BeCsBr$_2$Cl (space group #36) by MS2 (remark: doubtful) => hole effective mass m$_h$* harmonically averaged over directions 1.889 m_e
PdHf$_2$Si$_2$ (space group #71), 3 GPa by HSE06 => lowest q = 0 optical phonon frequency ν$_{opt}$ (minus sign if imaginary) 124.8 cm-1
AsCl2F (space group No. 8) by r²SCAN+D3(BJ) (remark: doubtful: it relaxed to a cell whose proportions differ from the given one's by over 8%; without LO-TO splitting) => highest phonon wavenumber at q = 0 (without LO–TO splitting) 582 cm-1
MgSiO3 post-perovskite (space group Cmcm) by rigid-ion Morse (force field) => atomic volume 8.7 Å3/atom; vs expt.: MgSiO3 (Pbca): volume 10.42 Å³/atom (diffraction)
Mg$_5$CaN$_4$ (space group #5) by PBEsol => polycrystalline transverse sound velocity 4.764 km s⁻¹, Debye temperature from elastic wave velocities 671.5 K
LiNaKAs (space group #160) by OFR2 => formation energy -0.50 eV atom⁻¹
BaTl2Te4 (space group Cccm) by r²SCAN+SOC => computed electronic band gap 0.20 eV
In2Sb2S3Se3 (space group R3m), -2% biaxial strain in the (0001) plane by PET-OMat-S+D3(BJ) (machine-learned potential) (remark: without LO-TO splitting) => highest phonon wavenumber at q = 0 (without LO–TO splitting) 284 cm-1
GeZrSnO$_6$ (space group #8) by BEEF-vdW => atomic volume 12.7 Å3/atom
PbCdLi$_2$Br$_6$ (space group #146) by r²SCAN => atomic volume 28.0 Å3/atom
Ni$_7$Co (space group #225) by AM05 (remark: doubtful: it includes the strain energy of another functional's geometry) => formation energy 0.01 eV atom⁻¹
Cd$_2$ZnSe$_3$ (space group #156), uniaxial strain ∥ [0001]: -3%, transverse dimensions constant by RS-DDH => computed electronic band gap 1.76 eV; vs expt.: unstrained Cd2ZnSe3 (alloy, P63mc): band gap 1.99 eV (295 K, photoluminescence)